DFT results

compound; space group; system; theory; volume [Å³/atom]; experiment
rock-salt indium phosphide; Fm-3m, no. 225; -; LDA; 20.0; InP (F-43m): volume 25.27 Å³/atom (diffraction)
Rb2PbGeO4; C2; -; PBEsol; 21.2; -
hexagonal TaNbCo6; P-6m2, no. 187; +2.4% biaxial strain in the (0001) plane; PET-MAD-S 1.6 (machine-learned potential); 12.1; -
monoclinic PtNi3Ge2Si2; Pm, no. 6; at 3 GPa; PBE; 13.5; -
hcp nickel; P63/mmc, no. 194; -; CHGNet 0.3.0 (machine-learned potential); 10.7; Ni (Fm-3m): volume 10.94 Å³/atom (293 K, diffraction)
rhombohedral sodium indate; R-3m, no. 166; -; PBEsol; 15.3; -
Sb2SSeTe; R3m; +1.5% biaxial strain in the (0001) plane; rVV10; 29.2; -
LuGaO3; P63/mmc; -1.2% uniaxial strain along [1-100]; PBEsol; 11.7; -
TiAg; P-6m2; -; SevenNet-l3i5 (machine-learned potential); 17.9; TiAg (P4/mmm): volume 17.17 Å³/atom (diffraction)
Ge3Sn; P21/m; -; r²SCAN; 25.8; -
Pb2ZrTiO6; P4/mmm; -; r2SCAN+rVV10; 13.2; -
Pt2CuAl; P4/mmm; -; PET-MAD-S 1.6 (machine-learned potential); 13.9; -